La1 Pr1 Si4 Zn6 [P6/mmm, hexagonal] (ε_biax = -1.2% in the (0001) plane) was studied in PBEsol, where its atomic volume equals 17 Å3/atom.
Within PBE, As4 Mo3 Ta1 [P-6m2, hexagonal] (-1% strain applied along the [0001] axis) is found to have an atomic volume of 17 Å3/atom.
Within PBEsol, Au1 In1 O1 [P-42m, tetragonal] (at a pressure of 2 GPa) is found to have an atomic volume of 19 Å3/atom.
Co4 Fe5 Pd1 [P4/mmm, tetragonal] (ε_biax = +0.5% in the (001) plane) was studied in EAM (force field) (remark: doubtful: it relaxed to a cell whose proportions differ from the given one's by over 8%), where its atomic volume equals 12 Å3/atom.
Within PBE+U, Fe1 O3 Zr1 [R3c, rhombohedral] is found to have an atomic volume of 12 Å3/atom.
ordered Zr0.75Ti0.25O2 [I-42m, tetragonal] was studied in rigid-ion Morse (force field), where its atomic volume equals 11 Å3/atom.
Within LDA, Ag1 In3 [I4/mmm, tetragonal] (ε_biax = -1% in the (001) plane) is found to have an atomic volume of 22 Å3/atom.
Within PET-MAD-S 1.6 (machine-learned potential), As1 Li1 Pb1 [P4_2/mmc, tetragonal] is found to have an atomic volume of 28 Å3/atom.
In the lab, PbTiO3 (P4mm) shows a volume of 12.66 Å³/atom (90 K, diffraction). Within PBEsol, PbTiO3 (lead titanate) [Amm2, orthorhombic] is found to have an atomic volume of 12 Å3/atom.
Ge2SiC [P3m1] (at 4 GPa) was studied in r2SCAN, where its atomic volume equals 17 Å3/atom.
Measurements on unstrained V3Ge (Pm-3n) find a volume of 13.69 Å³/atom (diffraction). A15 V3Ge [Pm-3n] (-4.5% biaxial strain in the (001) plane) was studied in PBEsol, where its atomic volume equals 12 Å3/atom.
In the lab, Hg (R-3m) shows a volume of 23.35 Å³/atom (diffraction). α-mercury [R-3m, rhombohedral] was studied in PBEsol, where its atomic volume equals 24 Å3/atom.
Within PBE, Cr1 Ni10 Pt2 V3 [Pmm2, orthorhombic] is found to have an atomic volume of 12 Å3/atom.
Cd1 O2 Sn1 [P4mm, tetragonal] (at a pressure of 1.5 GPa) was studied in PET-OMat-S+D3(BJ) (machine-learned potential), where its atomic volume equals 16 Å3/atom.
Experiment gives PbHfO3 (Pbam) a volume of 13.97 Å³/atom (diffraction). Within LDA, cubic lead hafnate is found to have an atomic volume of 14 Å3/atom.
Experimentally, LaTiO3 (Pm-3m) has a volume of 12.05 Å³/atom (diffraction). Within MACE-MPA-0 (machine-learned potential), LaTiO3 (lanthanum titanium trioxide) [P3m1, trigonal] is found to have an atomic volume of 14 Å3/atom.